Task: estimate the LDA result for a neutral missing Ni atom in D019 Ni₃Al (supercell of 24 atoms).
Answer: density of states within about 0.4 eV of the Fermi level 1.060 states/eV per atom, spin polarisation near the Fermi level -15.54 % and largest spin moment on one atom 0.162 μB

Task: estimate the PBEsol result for the (0001) face of Co₂PtNi₃ (R3̄m) (12.4 Å thick film).
Answer: density of states within about 0.2 eV of the Fermi level 1.250 states/eV per atom, spin polarisation near the Fermi level -71.38 % and largest spin moment on one atom 1.886 μB

Q: What does HSE06 give for MgZn₄S₄Te (R3m)?
A: The formation energy is -0.97 eV/atom.

Q: What does vdW-DF2 give for ZrPdBi (Pmma)?
A: The density of states within about 0.4 eV of the Fermi level is 0.796 states/eV per atom.

Q: What does PET-OMat-S (machine-learned potential) give for MgAgInSe₂S (Cm)?
A: The shear modulus (Hill average) is 14.54 GPa, the Young's modulus (Hill average) is 39.43 GPa, the highest zone-centre vibration of the computed cell is 299.3 cm⁻¹, the energy of mixing from MgAgInSe3 and MgAgInS3 in the Cm structure is 12.71 meV/atom, the Poisson's ratio (Hill average) is 0.356 and the longitudinal speed of sound in a polycrystal is 3.811 km/s.

Task: estimate the PET-OMat-S (machine-learned potential) result for the (110) face of CoNiAs (F4̄3m) (7.6 Å thick film).
Answer: surface energy 1.36 J/m2

Q: What does r²SCAN give for a neutral missing P atom (next to 2 Al, 1 Ga and 1 P) in GaAlP₂ (P2/m) (supercell of 48 atoms)?
A: The mean outward shift of the defect site's first shell of neighbours is -0.281 Å and the largest shift of a host atom is 0.469 Å.

Task: estimate the r²SCAN result for the (101) surface of ZrCr2Al4 (I4/mmm) (11.8 Å film).
Answer: surface energy 1.80 J/m2

Task: estimate the r²SCAN result for WRh₅ (P6̄2m).
Answer: calculated band gap 0.00 eV

Q: What does HSE06 give for a Ni-on-Pd substitution (13-fold site) in Pd₂Bi (P6̄2m) (sublattice concentration 1/18)?
A: The density of states within about 0.4 eV of the Fermi level is 0.410 states/eV per atom.

Task: estimate the LDA result for Bi substituting for Sn in RbCrSnSe4 (Pm) (1 in 4).
Answer: net spin moment of the cell 11 μB and largest spin moment on one atom 3.035 μB

Q: What does PBEsol give for CsOsNO3 (Pnma)?
A: The calculated widest gap near the Fermi level is 2.986 eV and the calculated gap between filled and empty levels is 2.986 eV.

Task: estimate the mBEEF result for a La-on-Ca substitution in CaInAlF₆ (P312) (sublattice concentration 1/6) (remark: doubtful: it includes the strain energy of another functional's geometry).
Answer: substitution energy 1.30 eV

Q: What does HISS give for Bi₂SO₆ (C2/c)?
A: The calculated smallest direct gap is 5.103 eV and the hole mass (harmonic mean over directions) is 1.315 m_e.

Task: estimate the r²SCAN+D3(BJ) result for a Pb-on-Ga substitution (site 1 of 3) in InGa₃TeS₃ (P3m1) (sublattice concentration 1/12).
Answer: lattice constant a 3.831 Å, lattice constant c 15.98 Å, mean distance from the doped site to its 4 nearest neighbours 2.939 Å and change in volume per atom 1.988 %

In experiments on TiRhAs (Pnma), the volume is 14.88 Å³/atom (diffraction).
Task: estimate the LDA result for TiRhAs (F-43m).
Answer: volume 16.2 Å³/atom